First-principles data

Measurements on AlBO3 (R-3c) find a volume of 7.91 Å³/atom (diffraction). calcite-type AlBO3 in R-3c was studied in a learned potential, at 300 K with vibrations, on a structure that the potential relaxed and DFT didn't, where its vibrationally corrected equilibrium volume at 300 K (machine learning interatomic potential) equals 7.91 Å³/atom.

ScZr5N6 in C2/m was studied in a learned potential, at 300 K with vibrations, on a structure that the potential relaxed and DFT didn't, where its vibrationally corrected equilibrium volume at 300 K (machine learning interatomic potential) equals 11.83 Å³/atom.

Within a learned potential, at 300 K with vibrations, on a structure that the potential relaxed and DFT didn't, tetragonal In2GeTe in #122 is found to have a vibrationally corrected equilibrium volume at 300 K (machine learning interatomic potential) of 31.88 Å³/atom.

Within a learned potential, at 300 K with vibrations, on a structure that the potential relaxed and DFT didn't, tetragonal BaAg2O2 in #141 is found to have a vibrationally corrected equilibrium volume at 300 K (machine learning interatomic potential) of 18.36 Å³/atom.

Within a learned potential, at 300 K with vibrations, on a structure that the potential relaxed and DFT didn't, CuGa2AsS2 in I-4m2 is found to have a vibrationally corrected equilibrium volume at 300 K (machine learning interatomic potential) of 20.06 Å³/atom.

tetragonal Ba4Hf3O10 in #139 was studied in a learned potential, at 300 K with vibrations, on a structure that the potential relaxed and DFT didn't, where its vibrationally corrected equilibrium volume at 300 K (machine learning interatomic potential) equals 15.44 Å³/atom.

Experiment gives Sc3InN (Pm-3m) a volume of 17.60 Å³/atom (diffraction). Within a learned potential, at 300 K with vibrations, on a structure that the potential relaxed and DFT didn't, antiperovskite Sc3InN in Pm-3m is found to have a vibrationally corrected equilibrium volume at 300 K (machine learning interatomic potential) of 17.61 Å³/atom.